LaGdPd2P2O2 in P4mm, no. 99 | r2SCAN | magnetic moment 0.00 μ_B/atom
strontium chromium rhenium oxide (Sr2CrReO6) in Fm-3m, no. 225 | r2SCAN+U | magnetic moment 0.10 μ_B/atom [experiment: Sr2CrReO6 (Fm-3m): saturation moment per atom 0.129 μB (film, magnetometry)]
Co2PuCl8 in P-1 | r2SCAN+U+rVV10 | magnetic moment 0.36 μ_B/atom
Sc4Si2C in C2/m, no. 12 | r2SCAN | magnetic moment 0.29 μ_B/atom
Ti6WZn5 in Cmmm, no. 65 | r2SCAN | magnetic moment 0.00 μ_B/atom
Y2ZrCo in Pnma | r2SCAN | magnetic moment 0.08 μ_B/atom
Co2NiSi in P4/mmm | r2SCAN | magnetic moment 0.00 μ_B/atom
Li2BiPuO6 in R-3, no. 148 | r2SCAN | magnetic moment 0.00 μ_B/atom